Q: What does GFN1-xTB (tight binding) give for In4SbAs3 (P-43m)?
A: The atomic volume is 30 Å³ per atom.

Task: estimate the MACE-MPA-0 (machine-learned potential) result for Pb3HfTiO7 (I4mm).
Answer: atomic volume 15 Å³ per atom

Task: estimate the GFN1-xTB (tight binding) result for MoSSe (P-3m1) (remark: doubtful: it relaxed to a cell whose proportions differ from the given one's by over 8%).
Answer: atomic volume 19 Å³ per atom

Q: What does rigid-ion Morse (force field) give for TiSi2O6 (C222)?
A: The atomic volume is 16 Å³ per atom.

Task: estimate the DFT-LDA result for the tin carbide Sn3C2 (R3m).
Answer: atomic volume 19 Å³ per atom

Task: estimate the GGA-PBE result for V2MnCo3Ga2 (Pn-3m).
Answer: atomic volume 12 Å³ per atom

Task: estimate the GFN1-xTB (tight binding) result for Ru (Fm-3m).
Answer: atomic volume 14 Å³ per atom
Experimentally, Ru (P63/mmc) has a volume of 13.55 Å³/atom (diffraction).

Q: What does PBEsol+SOC give for Sc2In2As3N (I4/mmm)?
A: The atomic volume is 19 Å³ per atom.

Q: What does DFT-LDA give for B4N3P (P-6m2)?
A: The atomic volume is 10 Å³ per atom.

Q: What does GGA-PBE give for the tantalum germanide TaGe (F-43m)?
A: The atomic volume is 25 Å³ per atom.

Q: What does GGA-PBEsol give for the vanadium iridium silicide VIrSi2 (Pmc2_1)?
A: The atomic volume is 13 Å³ per atom.

Q: What does PET-OMAD-S (machine-learned potential) give for Zn3In2Si3N8 (Pm) (-1% uniaxial strain parallel to [100])?
A: The atomic volume is 12 Å³ per atom.